cubic sodium thioantimonate (P-43m) was studied in PET-OMAD-S (machine-learned potential), where its volume equals 28.6 Å³/atom. Measurements on Na3SbS4 (P-421c) find a volume of 23.39 Å³/atom (diffraction). Within HISS, MgHg6Te7 (R3m) is found to have a volume of 34.4 Å³/atom. triclinic Cs2InBiIBr5 (P1) was studied in r²SCAN (remark: doubtful), where its volume equals 41.9 Å³/atom. tetragonal AgGaSnO4 (I-4) was studied in r²SCAN, where its volume equals 16.3 Å³/atom. Within HSE06+D3(BJ), rhombohedral Sn3SeS5 (R3) is found to have a volume of 22.3 Å³/atom. SrPb5Te6 (C2/m) (at 4.5 GPa) was studied in r2SCAN+rVV10, where its volume equals 31.9 Å³/atom. Within GGA-PBEsol, orthorhombic TaNbCo (Fmmm) is found to have a volume of 15.1 Å³/atom. Within DFT-LDA, Ti3Al (Pmmn) is found to have a volume of 15.7 Å³/atom. Experimentally, Ti3Al (P63/mmc) has a volume of 16.72 Å³/atom (300 K, diffraction). hexagonal YHBr2 (P6_3/mmc) (-2.4% biaxial strain in the (0001) plane) was studied in r2SCAN+D3(BJ), where its volume equals 21.3 Å³/atom. triclinic Pt2Te2ClF3 (P1) was studied in rVV10, where its volume equals 20.7 Å³/atom. PtAl3 (Pmmn) was studied in GGA-PBEsol, where its volume equals 15.5 Å³/atom. anatase TiO2 (I41/amd) (-1% biaxial strain in the (100) plane) was studied in r²SCAN, where its volume equals 11.3 Å³/atom. In the lab, unstrained TiO2 (I41/amd) shows a volume of 12.01 Å³/atom (diffraction).